Simulation summary

compound & space group & lab value & method & calculated bandgap energy [eV] \\
\hline
BaSrMo2O8 & I-4 & BaSrMo2O8 (alloy, I41/a): band gap 4.71 eV (nanostructure, UV-visible absorption) & HSE06@PBE & 5.68 \\